Computed values

Crystal  Symmetry  System  Method  Remark  Result  measured
Co2FeAl  Fm-3m  -3% biaxial strain in the (001) plane, other dimensions held  rMS-RPBEl  -  N(E) within ~0.2 eV of E$_F$ 0.197 states/eV per atom; average Fermi velocity 7.664 10⁵ m/s; electron spin polarization in an energy window around E$_F$ 99.20 %; highest spin magnetic moment among all atomic sites 2.759 μ_B  CoFe0.5Al0.5 (Pm-3m): ordered moment 2.68 μB (film, 10 nm, for Fe, 300 K, XMCD sum rules)
MnTiTe$_4$  P$\bar{3}$m1, no. 164  at a pressure of 1 GPa  HSE06  -  N(E) within ~0.2 eV of E$_F$ 0.402 states/eV per atom; electron spin polarization in an energy window around E$_F$ 71.25 %; highest spin magnetic moment among all atomic sites 3.951 μ_B  -
Ru2Rh  P63/mmc  -  GGA-PBEsol  -  N(E) within ~0.2 eV of E$_F$ 0.966 states/eV per atom; direction-averaged ω$_p$ 7.872 eV; ħω_p,ab 8.039 eV; ω$_p$ ∥ c 7.528 eV; direction-averaged ρλ 4.814 10⁻¹⁶ Ω m²; basal-plane ρλ 4.673 10⁻¹⁶ Ω m²  -
Hf$_3$SSe$_2$Te$_3$  P3m1, no. 156  (0001) in-plane biaxial strain of -3%  optB86b-vdW  -  N(E) within ~0.2 eV of E$_F$ 0.270 states/eV per atom  -
Zr2VMoGa2  P-4m2  -  GGA-PBEsol  -  N(E) within ~0.2 eV of E$_F$ 0.662 states/eV per atom; Voigt–Reuss–Hill shear modulus 61.98 GPa; aggregate Young's modulus Y (VRH) 164.2 GPa; elastic modulus C$_{11}$ 196.3 GPa; elastic modulus C$_{12}$ 174.7 GPa; elastic modulus C$_{13}$ 93.25 GPa  -
SnZnCa  F$\bar{4}$3m, no. 216  -  WC  -  N(E) within ~0.2 eV of E$_F$ 0.137 states/eV per atom  -
AgF  P63/mmc  -  PBEsol+D3(BJ)  doubtful: it relaxed to a cell whose proportions differ from the given one's by over 8%  N(E) within ~0.2 eV of E$_F$ 0.290 states/eV per atom; average Fermi velocity 1.447 10⁵ m/s  -
Pd$_4$Nb  I4/m, no. 87  (001) in-plane biaxial strain of -1.5%  AM05  -  N(E) within ~0.2 eV of E$_F$ 0.797 states/eV per atom; elastic strain energy 4.879 meV/atom; mean in-plane stress (negative in compression) -3.575 GPa  -
ZrCu$_2$P$_2$  P$\bar{3}$m1, no. 164  ε = +4.5% along [0001], all other strain components zero  GGA-PBEsol  -  N(E) within ~0.2 eV of E$_F$ 0.170 states/eV per atom; elastic strain energy 21.42 meV/atom; σ$_{uniaxial}$ (tensile > 0) 9.720 GPa  -
P$_2$Te  P2$_1$/m, no. 11  -  r2SCAN+D3(BJ)  -  N(E) within ~0.2 eV of E$_F$ 0.040 states/eV per atom  -
GaLaInCa  F$\bar{4}$3m, no. 216  -  vdW-DF-C09  -  N(E) within ~0.2 eV of E$_F$ 0.759 states/eV per atom; average Fermi velocity 4.809 10⁵ m/s  -
CdSr$_2$Si  Amm2, no. 38  -  MS2  -  N(E) within ~0.2 eV of E$_F$ 0.614 states/eV per atom; average Fermi velocity 2.595 10⁵ m/s  -
InCuPtMg  F$\bar{4}$3m, no. 216  -  r²SCAN  -  N(E) within ~0.2 eV of E$_F$ 0.279 states/eV per atom; average Fermi velocity 11.87 10⁵ m/s; direction-averaged ω$_p$ 7.949 eV; direction-averaged ρλ 9.264 10⁻¹⁶ Ω m²  -
Heusler InCu$_2$Sc  Fm$\bar{3}$m, no. 225  -  GGA-PBEsol  -  N(E) within ~0.2 eV of E$_F$ 0.367 states/eV per atom; average Fermi velocity 5.945 10⁵ m/s; Voigt–Reuss–Hill shear modulus 51.52 GPa; aggregate Young's modulus Y (VRH) 133.8 GPa; elastic modulus C$_{11}$ 146.5 GPa; elastic modulus C$_{12}$ 93.08 GPa  -
Cu$_2$Ti$_3$  I4/mmm, no. 139  at a pressure of 4 GPa  SOGGA11  -  N(E) within ~0.2 eV of E$_F$ 1.187 states/eV per atom  -
GaAu$_3$Ca$_2$  Pmm2, no. 25  lattice fixed to that of Ba$_2$Au$_3$Ga  MS0  doubtful  N(E) within ~0.2 eV of E$_F$ 0.501 states/eV per atom  -
Mo2AlC  R-3m  -  GGA-PBEsol  -  N(E) within ~0.2 eV of E$_F$ 1.080 states/eV per atom; average Fermi velocity 2.971 10⁵ m/s; elastic modulus C$_{11}$ 298.6 GPa; elastic modulus C$_{12}$ 88.13 GPa; elastic modulus C$_{13}$ 154.5 GPa; elastic modulus C$_{33}$ 367.7 GPa  -
WTa$_4$N$_5$  P$\bar{6}$m2, no. 187  -  OFR2  -  N(E) within ~0.2 eV of E$_F$ 0.239 states/eV per atom  -
Sc$_2$GeTe  P6$_3$/mmc, no. 194  -  optPBE-vdW  -  N(E) within ~0.2 eV of E$_F$ 0.203 states/eV per atom  -
SnRhIrMn  Pmmm, no. 47  -  LDA  not the ground state  N(E) within ~0.2 eV of E$_F$ 0.678 states/eV per atom; average Fermi velocity 3.209 10⁵ m/s; electron spin polarization in an energy window around E$_F$ 30.96 %; highest spin magnetic moment among all atomic sites 3.408 μ_B  -
In$_2$As  P6$_3$/mmc, no. 194  -  HSE06  doubtful  N(E) within ~0.2 eV of E$_F$ 0.294 states/eV per atom  -
CuPd$_3$Fe$_2$  P4/mmm, no. 123  -  GGA-PBEsol  -  N(E) within ~0.2 eV of E$_F$ 0.660 states/eV per atom; electron spin polarization in an energy window around E$_F$ -51.14 %; Voigt–Reuss–Hill shear modulus 74.80 GPa; aggregate Young's modulus Y (VRH) 198.3 GPa; elastic modulus C$_{11}$ 303.6 GPa; elastic modulus C$_{12}$ 95.61 GPa  -
Ni$_4$Fe  Immm, no. 71  -  HSE06  -  N(E) within ~0.2 eV of E$_F$ 0.366 states/eV per atom; electron spin polarization in an energy window around E$_F$ -38.98 %; highest spin magnetic moment among all atomic sites 3.369 μ_B  -
Al$_2$NbTi$_2$  Amm2, no. 38  -  optB88-vdW  -  N(E) within ~0.2 eV of E$_F$ 0.882 states/eV per atom  -
PdTi$_2$  P4/nmm, no. 129  -  GGA-PBEsol  -  N(E) within ~0.2 eV of E$_F$ 1.396 states/eV per atom; direction-averaged ω$_p$ 3.679 eV; ħω_p,ab 4.197 eV; direction-averaged ρλ 9.553 10⁻¹⁶ Ω m²; basal-plane ρλ 7.263 10⁻¹⁶ Ω m²; ρλ along the c-axis 25.85 10⁻¹⁶ Ω m²  -
In$_2$Te  R$\bar{3}$m, no. 166  at a pressure of 6 GPa  HSE06  -  N(E) within ~0.2 eV of E$_F$ 0.328 states/eV per atom  -
Cu$_4$LaBa  P6/mmm, no. 191  -  AM05  doubtful  N(E) within ~0.2 eV of E$_F$ 0.544 states/eV per atom  -
NaO$_3$  P2$_1$, no. 4  -  AM05  -  N(E) within ~0.2 eV of E$_F$ 1.183 states/eV per atom  -
W$_2$HfSi$_6$  C222, no. 21  -  vdW-DF-C09  doubtful: the average over energy may be far from the value at the Fermi level itself, and can even change the other way  N(E) within ~0.2 eV of E$_F$ 0.266 states/eV per atom  -
CaLaPdZn2  Imm2  -  MGGAC  -  N(E) within ~0.2 eV of E$_F$ 0.682 states/eV per atom  -
ordered Hf$_{1.5}$Ti$_{0.5}$CN  Pmm2, no. 25  -  LDA+SOC  -  N(E) within ~0.2 eV of E$_F$ 0.232 states/eV per atom  -
PtV$_7$  Im$\bar{3}$m, no. 229  -  HSE06  -  N(E) within ~0.2 eV of E$_F$ 0.669 states/eV per atom  -